Simulation summary

tetragonal BaAuTeF (P4/nmm, tetragonal); DD-r²SCANH with spin-orbit coupling; computed band gap: 1.48 eV
monoclinic NiFeO(PO4) (C2/c, monoclinic); DFT-HSE06; computed band gap: 3.16 eV
tetragonal ytterbium scandium arsenide YbScAs (I4/mmm, tetragonal); DFT-r2SCAN; computed band gap: 0.00 eV
orthorhombic lithium zinc titanium oxide Li2ZnTiO4 (Pmn21, orthorhombic), start: r²SCAN; GW (G0W0 from r²SCAN); computed band gap: 6.78 eV
hexagonal CaHgSn intermetallic (P63mc, hexagonal); DFT-HSE06; computed band gap: 0.00 eV
Li2CdSiS4 (Pmn21); HSEsol; computed band gap: 3.86 eV; vs experiment: band gap 3.76 eV (orthorhombic)
tetragonal sodium thallium technetium oxide NaTlTc2O8 (I-4, tetragonal); an optimally tuned hybrid with spin-orbit coupling; computed band gap: 4.25 eV
Ni2VAl (Fm-3m); DFT-PBE; computed band gap: 0.00 eV; vs experiment: band gap 0 eV (Heusler, a metal, no gap)
tetragonal cesium iodide Cs2I (I41/amd, tetragonal); DFT-PBE; computed band gap: 0.00 eV
hexagonal Ba2CdO2S (P63mc, hexagonal); DFT-r2SCAN; computed band gap: 2.60 eV
tetragonal ordered KMg0.5Zn0.5F3 (P4/mmm, tetragonal); DFT-HSE06; computed band gap: 7.57 eV
hexagonal potassium beryllium arsenide KBeAs (P63/mmc, hexagonal); r²SCAN+rVV10; computed band gap: 1.29 eV
rhombohedral strontium tin oxide SrSnO3 (R-3, rhombohedral); r²SCANh; computed band gap: 4.43 eV; vs experiment: SrSnO3 (Pnma): band gap 3.9 eV (powder, 295 K, UV-Vis-NIR reflectance)
rhombohedral lithium calcium fluoride LiCaF3 (R3c, rhombohedral); DFT-HSE06; computed band gap: 9.67 eV
orthorhombic copper iridium sulfide CuIrS2 (Pnma, orthorhombic); DFT-HSE06; computed band gap: 1.43 eV
monoclinic lithium cobalt oxide LiCo2O4 (P2/m, monoclinic); r²SCANh; computed band gap: 1.57 eV
orthorhombic cesium lithium iron fluoride CsLi2FeF6 (Imm2, orthorhombic); r²SCAN+U; computed band gap: 4.12 eV
orthorhombic HfGeTe4 (Cmc21, orthorhombic); DFT-HSE06; computed band gap: 0.82 eV; vs experiment: optical gap 0.6 eV (assuming an indirect gap, at room temperature, from a Tauc plot of absorption)
cubic Ta3Pt intermetallic (Pm-3n, cubic); DFT-PBE; computed band gap: 0.00 eV; vs experiment: band gap 0 eV (A15, a metal, no gap)
monoclinic BiCdO2Cl (P21/m, monoclinic); DFT-HSE06; computed band gap: 4.18 eV
rhombohedral lithium chromium sulfide LiCrS2 (R-3m, rhombohedral); DFT-r2SCAN; computed band gap: 1.78 eV
trigonal Y2GeCl2 (P-3m1, trigonal); HSEsol; computed band gap: 0.42 eV
NiZn3 (Fm-3m); DFT-r2SCAN; computed band gap: 0.00 eV
triclinic zinc beryllium gallium telluride ZnBeGa2Te5 (P1, triclinic), non-spin-polarized; DFT-r2SCAN; computed band gap: 1.53 eV